{"compound": "La4Ti3O12", "space_group": "R-3", "method": "r²SCAN", "density [g/cm³]": 6.32, "energy above competing phases [meV/atom]": 9, "cohesive energy [eV/atom]": 7.01}
{"compound": "Y₃Ru₂Hg", "space_group": "#123", "method": "r²SCAN+rVV10", "shear modulus [GPa]": 40, "Young's modulus [GPa]": 106}
{"compound": "wurtz-stannite Ag₂CdSiS₄", "method": "r²SCAN+rVV10", "formation energy [eV per atom]": -0.56}
{"compound": "(C₆H₁₆O₂N₄)F₂", "space_group": "#14", "system": "gap: G0W0", "method": "G₀W₀@r²SCAN", "theoretical least direct gap by G0W0, before the exciton [eV]": 7.08}
{"compound": "LiNbO₂", "space_group": "#194", "method": "r²SCAN, with a core hole", "mean O 1s binding energy with a core hole [eV]": 530.98, "range of the O 1s binding energies over the sites [eV]": 0.00}
{"compound": "Ba₂ZnSe₃", "space_group": "#62", "method": "r²SCAN", "lattice thermal conductivity in its best direction at 300 K by the Boltzmann equation in r2SCAN [W/(m K)]": 1.78}
{"compound": "MnAu₅", "space_group": "#59", "system": "(111) surface plane", "method": "r²SCAN", "work function [eV]": 4.52}
{"compound": "Mg4ZnIn3", "space_group": "P4/mmm", "method": "r²SCAN+rVV10", "spin polarisation of the current, negative for the minority spin [%]": 0.00, "root-mean-square Fermi velocity [10⁵ m/s]": 13.45, "lowest plasma frequency of any direction [eV]": 8.19, "resistivity times mean free path [10⁻¹⁶ Ω m²]": 8.9, "resistivity times mean free path, along the best axis [10⁻¹⁶ Ω m²]": 8.5, "resistivity times mean free path, along the worst axis [10⁻¹⁶ Ω m²]": 9.8}
{"compound": "tetragonal ZrOS", "method": "r²SCAN", "volume [Å³ per atom]": 13.8, "observed": "ZrOS (P213): volume = 15.40 Å³/atom (diffraction)"}
{"compound": "ZnAlON", "space_group": "#26", "method": "r²SCAN", "electronic permittivity by r2SCAN": 4.16}
{"compound": "Bi₄Te₅S", "space_group": "#8", "method": "HSE06+D3", "magnetic moment [μB per atom]": 0.00}
{"compound": "Tb(SH)S", "space_group": "#11", "method": "r²SCAN", "remark": "4f moments left out", "magnetic moment [μB per atom]": 0.00}
{"compound": "ThZr₄", "space_group": "#87", "method": "Ziman's formula (on r²SCAN's electron-phonon coupling, with PBEsol's spin-orbit correction)", "rise of the phonon-limited resistivity with temperature at 300 K in r2SCAN, with any correction for spin-orbit coupling [% per K]": 0.347}
{"compound": "B2 PdAl", "space_group": "#221", "method": "r²SCAN", "root-mean-square Fermi velocity [10⁵ m/s]": 11.32, "plasma frequency along a [eV]": 8.32, "plasma frequency along b [eV]": 8.32, "plasma frequency along c [eV]": 8.32}
{"compound": "Sc₄HfN₅", "space_group": "#71", "method": "r²SCAN", "spin polarisation of the current, negative for the minority spin [%]": 0.00, "lowest plasma frequency of any direction [eV]": 4.02, "highest plasma frequency of any direction [eV]": 4.72, "resistivity times mean free path [10⁻¹⁶ Ω m²]": 20.7, "resistivity times mean free path, along the best axis [10⁻¹⁶ Ω m²]": 18.0, "resistivity times mean free path, along the worst axis [10⁻¹⁶ Ω m²]": 25.9}
{"compound": "Hf₅ZnSb₃", "space_group": "#193", "system": "(101̄0) surface plane", "method": "r²SCAN", "work function [eV]": 4.20}
{"compound": "ZnInGaS4", "space_group": "I-4", "method": "r²SCAN", "bulk modulus [GPa]": 44}
{"compound": "Nb₅W₃", "space_group": "#166", "method": "r²SCAN, from the optical spectrum", "plasma energy of the free electrons [eV]": 6.75}
{"compound": "Na₅Fe₃Sb₂O₁₀", "space_group": "#1", "method": "HSE06, on the structure from r²SCAN+U, of the electrons alone, at long wavelengths", "birefringence": 0.134, "refractive index": 1.917}
{"compound": "Zr2NiAl3", "space_group": "R-3m", "system": "(20-25) surface, no spin", "method": "GGA-PBEsol", "work function [eV]": 3.97}
{"compound": "Ti₅Al₃N", "space_group": "#193", "method": "r²SCAN, for the best-conducting or the mean polarisation", "remark": "above a zero of ε1 at 0.74 eV that is too damped to count", "energy of the lowest plasmon for the best-conducting or the mean polarisation [eV]": 16.08}
{"compound": "SrCd₂O₃", "space_group": "#71", "method": "r²SCAN", "volume [Å³ per atom]": 14.9}
{"compound": "WRh₅", "space_group": "#189", "method": "r²SCAN", "lowest plasma frequency of any direction [eV]": 4.61, "highest plasma frequency of any direction [eV]": 6.01, "plasma frequency along a [eV]": 4.61, "plasma frequency along b [eV]": 4.61, "plasma frequency along c [eV]": 6.01, "root-mean-square Fermi velocity [10⁵ m/s]": 3.87}
{"compound": "Mn3Ir", "space_group": "P63/mmc", "method": "r²SCAN", "volume [Å³ per atom]": 14.1}
{"compound": "minrecordite CaZn(CO₃)₂", "method": "HSE", "theoretical band gap [eV]": 6.18}
{"compound": "Li₂SrBi₂", "space_group": "#129", "system": "(112) surface plane", "method": "r²SCAN", "surface energy [J/m²]": 0.50}
{"compound": "ReAlGe", "space_group": "I4mm", "system": "(110) surface", "method": "r²SCAN", "work function [eV]": 4.36}
{"compound": "Ga₅Sb₃S₃", "space_group": "#25", "method": "r²SCAN+rVV10", "shear modulus [GPa]": 22, "Young's modulus [GPa]": 56}
{"compound": "La₂Ru₂Si₂C", "space_group": "#12", "system": "element: C", "method": "r²SCAN", "mean screening shift of C 1s [eV]": -1.45}
{"compound": "rock-salt ZnO", "space_group": "#225", "method": "r²SCAN with the gap of HSE06, with independent particles", "film's extinction coefficient k at 633 nm": 0.00, "film's refractive index n at 633 nm": 2.12}
{"compound": "Al₅As₃Se₃", "space_group": "#8", "method": "an optimally tuned hybrid (PBE-based)", "tuned share of exact exchange at short range [%]": 39.0, "spread of the Wannier function that it's tuned on [Å²]": 2.33}
{"compound": "CuSe₂", "space_group": "#58", "method": "isotropic Eliashberg theory in r²SCAN", "superconducting temperature by isotropic Eliashberg theory [K]": 0.5, "observed": "CuSe2 (phase not stated): superconducting temperature = 2.43 K"}